First-principles data

According to DFT (r2SCAN), Dy2AuCd2Ge3 (P63/mmc) (remark: 4f moments left out) has a magnetic moment of 0.00 μB per atom.
At the HSEsol level, Li1 Rb1 S4 Zn3 (R3m) shows a formation energy of -1.09 eV per atom.
At the DFT (PBE) level, orthorhombic LaTaO4 shows an atomic volume of 14.1 Å^3/atom. In experiments on it, the volume is 13.63 Å³/atom (diffraction).
According to DFT (r2SCAN), In1 S2 Sn1 (R-3m) has an atomic volume of 23.4 Å^3/atom.
According to HSEsol, Al1 Na1 Te2 (I4/mcm) has a formation energy of -0.81 eV per atom.
At the r2SCAN+U level, Co2 F10 Mn3 (C2/m) shows a largest atomic magnetic moment of 4.26 μ_B, a μ_0M_s of 0.56 T and an energetic preference for ferromagnetism over the lowest-lying alternative ordering of -18 meV per magnetic atom.
According to DFT (r2SCAN), Cs2HgSn (P1) has an atomic volume of 48.3 Å^3/atom.
At the DFT (r2SCAN) level, ullmannite-type IrSbSe shows an energy relative to competing phases of -120 meV atom⁻¹.
According to r2SCAN+rVV10, Cr3 Cs2 S4 (Cm) has an atomic volume of 26.4 Å^3/atom.
At the hybrid DFT (HSE06) level, Ag1 F6 Ga1 Tl2 (Fm-3m) shows a magnetic moment of 0.00 μB per atom.
According to r2SCAN+rVV10, InCl (P4/nmm) has an energy relative to competing phases of 34 meV atom⁻¹.
According to DFT (r2SCAN), Bi1 In1 O3 (R-3) has a formation energy of -1.49 eV per atom.
According to r2SCAN+rVV10, Ba1 La4 Ni1 Se4 (R-3m) has a D_calc of 6.08 g/cc and a cohesive energy per atom of 5.32 eV per atom.
At the hybrid DFT (HSE06) level, orthorhombic LaRhO3 shows a computed smallest direct band-gap energy Eg,dir of 2.14 eV. Experiment gives it a band gap of 1.35 eV.
According to DFT (PBE), ScFe2Ge2 (I4/mmm) has a formation energy of -0.38 eV per atom.
According to DFT (r2SCAN), Lu1 Mn2 Rh4 Sn1 (P4/mmm) has a formation energy of -0.68 eV per atom.